monoclinic lithium barium orthophosphate, antimony atom occupying a phosphorus lattice site (SbP), 1 out of 6; DFT (PBEsol); a-axis lattice constant: 5.181 Å; b-axis length: 8.948 Å; lattice constant c: 8.704 Å; doped-site bond distance d_avg, averaged over the 4 nearest neighbours: 1.871 Å; relative change in mean atomic volume: 3.673 %
GeSi2C2Sn (P63mc); r2SCAN meta-GGA; a-axis lattice constant: 3.496 Å; lattice constant c: 17.65 Å
juangodoyite Na2CuC2O6 (P21/c); DFT (PBEsol); a-axis lattice constant: 5.679 Å; b-axis length: 8.072 Å; lattice constant c: 6.169 Å; vs observed: a = 5.64, c = 6.18 Å (single crystal, single-crystal X-ray diffraction, on the paper's own axes)
ordered ReO3-type FeZrF6, oxygen atom occupying a fluorine lattice site (OF), 4.17% O doping; r2SCAN meta-GGA; a-axis lattice constant: 8.086 Å; doped-site bond distance d_avg, averaged over the 2 nearest neighbours: 1.890 Å; relative change in mean atomic volume: -0.849 %
Rb2Sb2SSe3 (P1); HSE06 hybrid DFT; a-axis lattice constant: 6.851 Å; b-axis length: 7.002 Å; lattice constant c: 7.154 Å
Bi3InO6 (R-3); r2SCAN meta-GGA; a-axis lattice constant: 10.33 Å; lattice constant c: 10.75 Å
Fe5Ni4 (I4/mmm), manganese atom occupying an iron lattice site (MnFe) (next to 4 Fe and 8 Ni), 1 out of 15; r2SCAN meta-GGA; a-axis lattice constant: 7.581 Å; lattice constant c: 3.576 Å; doped-site bond distance d_avg, averaged over the 12 nearest neighbours: 2.534 Å; relative change in mean atomic volume: 0.862 %
CdHg2S3 (Cmc21); r2SCAN meta-GGA; a-axis lattice constant: 12.54 Å; b-axis length: 7.244 Å; lattice constant c: 6.823 Å
Sc8SnSb5 (I-4); r2SCAN meta-GGA; a-axis lattice constant: 8.700 Å; lattice constant c: 8.684 Å
Fe4CoPt3 (C2/m), copper atom occupying a platinum lattice site (CuPt) (next to 4 Co and 8 Fe), 1 out of 12; r2SCAN meta-GGA (remark: doubtful: the cells may differ in a second way, such as a distortion that only some of them made, so their differences needn't come from the stated change); a-axis lattice constant: 5.468 Å; b-axis length: 5.481 Å; lattice constant c: 7.570 Å; doped-site bond distance d_avg, averaged over the 12 nearest neighbours: 2.603 Å; relative change in mean atomic volume: -0.950 %
Fe2Te (P-3m1); r²SCAN+D3(BJ); a-axis lattice constant: 4.188 Å; lattice constant c: 7.507 Å
alpha-diplatinum silicide, rhenium atom occupying a platinum lattice site (RePt), 1 out of 16; r2SCAN meta-GGA; a-axis lattice constant: 4.024 Å; lattice constant c: 5.691 Å; doped-site bond distance d_avg, averaged over the 10 nearest neighbours: 2.688 Å; relative change in mean atomic volume: -0.547 %
ZrNb2WS8 (Pmm2); r²SCAN+D3(BJ); a-axis lattice constant: 3.343 Å; b-axis length: 12.21 Å; lattice constant c: 5.807 Å; calculated density: 5.024 g cm⁻³; average nearest-neighbor distance ⟨dNN⟩: 2.454 Å; average distance d_avg from Zr to the 6 nearest atoms: 2.537 Å
GaS (gallium monosulfide) (R-3m), nickel atom occupying a sulfur lattice site (NiS), 1 out of 14; r²SCAN+rVV10; a-axis lattice constant: 3.571 Å; lattice constant c: 22.55 Å; doped-site bond distance d_avg, averaged over the 3 nearest neighbours: 2.347 Å; relative change in mean atomic volume: -3.960 %
Mo5RuPtAl (Pmm2), silver atom occupying a platinum lattice site (AgPt), 1 out of 4; r2SCAN meta-GGA; a-axis lattice constant: 4.921 Å; b-axis length: 4.955 Å; lattice constant c: 4.969 Å; doped-site bond distance d_avg, averaged over the 12 nearest neighbours: 2.804 Å; relative change in mean atomic volume: 0.296 %
chalcopyrite-type zinc silicon diphosphide, tin atom occupying a silicon lattice site (SnSi), 25% Sn doping; HSE06 hybrid DFT; a-axis lattice constant: 5.469 Å; lattice constant c: 10.69 Å; doped-site bond distance d_avg, averaged over the 4 nearest neighbours: 2.474 Å; relative change in mean atomic volume: 4.672 %